Calculated properties

According to SCAN, orthorhombic W3Al2O12 has a ΔH_f of -2.60 eV per atom.

As measured, InNbO4 (P2/c) has a = 4.843, b = 5.771, c = 5.149 Å (powder X-ray diffraction at ambient conditions, on the paper's own axes). According to r2SCAN+D4, InNbO4 (space group P2/c) has a lattice constant a of 4.850 Å, a unit-cell parameter b of 5.780 Å, a lattice parameter c of 5.143 Å and a unit cell parameter beta of 91.01 deg.

According to HSEsol, ZnBaF4 (space group #36) has an incompressibility of 65 GPa.

As measured, Ba3GeS5 (Pnma) has a = 12.053, b = 9.55, c = 8.598 Å (296 K, diffraction, on the paper's own axes). At the revPBE+D3 level, Ba3GeS5 (space group #62) shows a lattice constant a of 11.876 Å, a unit-cell parameter b of 9.542 Å and a lattice parameter c of 8.566 Å.

Experimentally, SrSeO4 (P21/c) has b = 7.34 Å (single crystal, single-crystal X-ray diffraction, on the paper's own axes). According to B3LYP, SrSeO4 (space group P21/c) has a lattice constant a of 7.000 Å, a unit-cell parameter b of 7.451 Å, a lattice parameter c of 8.752 Å and a unit cell parameter beta of 126.84 deg.

When Nd3Ga3Ge2O10S3 (P-62c) is measured, a = 10.016, c = 7.337 Å (hexagonal, single crystal). According to r2SCAN0, Nd3Ga3Ge2O10S3 (space group P-62c) has a lattice constant a of 10.008 Å and a lattice parameter c of 7.337 Å.

At the r2SCAN0 level, V4Ba3O13 (space group #15) shows a calculated bandgap of 5.79 eV.

When FeNaO2 (Pna21) is measured, the volume is 13.60 Å³/atom (diffraction). At the HSE06+D3 level, beta-FeNaO2 shows a volume of 13.2 Å3/atom.

In experiments on MgO (Fm-3m), the C44 is 155 GPa (periclase, single crystal, 298 K, adiabatic). According to RPBE, MgO (space group Fm-3m) has an elastic constant C33 of 243 GPa, an elastic constant C44 of 136 GPa and an elastic constant C66 of 136 GPa.

When Pt3Tm (Pm-3m) is measured, a = 4.042 Å (ordered Cu3Au type). At the LAK level, AuCu3-type Pt3Tm shows a lattice constant a of 4.119 Å.

In the lab, TiCoSn (F-43m) shows a volume of 18.08 Å³/atom (diffraction). At the PBEsol level, TiCoSn (space group F-43m) shows a volume of 16.9 Å3/atom.

In experiments on GaSb (F-43m), the zone-centre TO phonon is 224 cm⁻¹ (Raman). At the HSE06 level, zinc-blende GaSb shows a transverse optical phonon frequency at the Γ point of 226 cm^-1.

As measured, TlI (Pm-3m) has a zone-centre TO phonon of 53 cm⁻¹ (CsCl type, infrared absorption). According to PBE+D3, CsCl-type TlI (space group #221) (remark: without LO-TO splitting) has a highest phonon wavenumber at q = 0 (without LO–TO splitting) of 33 cm^-1.

At the r2SCANh level, AlCr2C MAX phase (space group #194) shows a net magnetic moment μ of 0.03 μ_B/atom.

According to RPBE, BiBa6B3S12 (space group #14) (remark: it relaxed far from the starting structure) has a lattice constant a of 13.361 Å, a unit-cell parameter b of 21.610 Å, a lattice parameter c of 8.811 Å and a unit cell parameter beta of 102.69 deg.

Experimentally, Au2Tm (I4/mmm) has a = 3.648, c = 8.9 Å (MoSi2 type). According to PBEsol, Au2Tm (space group #139) has a lattice constant a of 3.635 Å and a lattice parameter c of 8.849 Å.

Measurements on ZrSiO4 (I41/amd) find a bulk modulus of 223.9 GPa (zircon, 298 K, adiabatic). At the PBEsol level, ZrSiO4 (space group #141) shows an incompressibility of 220 GPa.

According to vdW-DF2, GaCr2C (space group #194) (remark: in its own antiferromagnetic order) has a net magnetic moment μ of 0.00 μ_B/atom.

According to RPA, NaClO3 (space group P213) (on the r2SCAN structure) has a cohesive energy per atom of 2.59 eV per atom.

According to r2SCAN, Sc2Cu2Sr3O5S2 (space group #139) has a ΔH_f of -2.66 eV per atom.

Measurements on ZnCr2S4 (Fd-3m) find a bulk modulus of 96 GPa (300 K, synchrotron powder XRD in a diamond anvil cell with helium). At the OFR2 level, spinel ZnCr2S4 (space group Fd-3m) shows an incompressibility of 99 GPa.

When MnSiO3 (P-1) is measured, the formation enthalpy is -302 kcal/mol (298 K). At the vdW-DF3-opt2 level, MnSiO3 clinopyroxene shows a ΔH_f of -2.34 eV per atom.

As measured, In2O3 (Ia-3) has a volume of 12.94 Å³/atom (diffraction). According to BLYP, cubic In2O3 has a volume of 14.1 Å3/atom.

In experiments on Sn3Zr5 (P63/mcm), a = 8.461 Å (Mn5Si3 type). At the HSEsol level, Sn3Zr5 (space group #193) shows a lattice constant a of 8.426 Å and a lattice parameter c of 5.721 Å.